First-principles data

Task: estimate the PBE+D3(BJ) result for Sn(Ga) (site 5 of 6) in Ga6P5As (space group Cm, monoclinic) (1 in every 18 substituted).
Answer: computed largest gap near EF 0.544 eV and computed gap between the highest occupied and lowest unoccupied levels 0.000 eV

Q: What does revPBE give for N(Si) in MgB2Si2 (space group Pnnm, orthorhombic) (dopant: N, 25%)?
A: The electronic density of states near the Fermi level (within about 0.4 eV) is 0.300 states/eV per atom.

Task: estimate the PBE result for L10 CoPt.
Answer: magnetization M 1.13 μB per atom
When it is measured, the net moment is 1.2 μB/atom.

Q: What does r²SCAN give for CuO (space group P42/mmc)?
A: The electronic density of states near the Fermi level (within about 0.2 eV) is 0.547 states/eV per atom and the ⟨vF⟩ is 3.005 10⁵ m/s.

Task: estimate the SevenNet-0 (machine-learned potential) result for IrPtSi2 (space group P21/m, monoclinic).
Answer: bulk elastic modulus 149 GPa

Task: estimate the r²SCAN result for Mn(Ni) in NiCu2 (space group Fm-3m, cubic) (1 in every 8 substituted) (remark: doubtful: the moment doesn't fit the electron count, so bands are partly filled on this k-mesh).
Answer: total spin moment ms of the cell 3.959 μB and maximum site-projected spin moment 3.886 μB

Task: estimate the PET-OMat-S (machine-learned potential) result for a (11-20) slab of sodium bismuth disulfide (space group R-3m, rhombohedral) (t_film = 4.1 Å).
Answer: surface energy per unit area 0.24 J/m^2

Q: What does r2SCAN+rVV10 give for W2S2SeTe (space group P3m1)?
A: The computed largest gap near EF is 0.649 eV and the computed gap between the highest occupied and lowest unoccupied levels is 0.649 eV.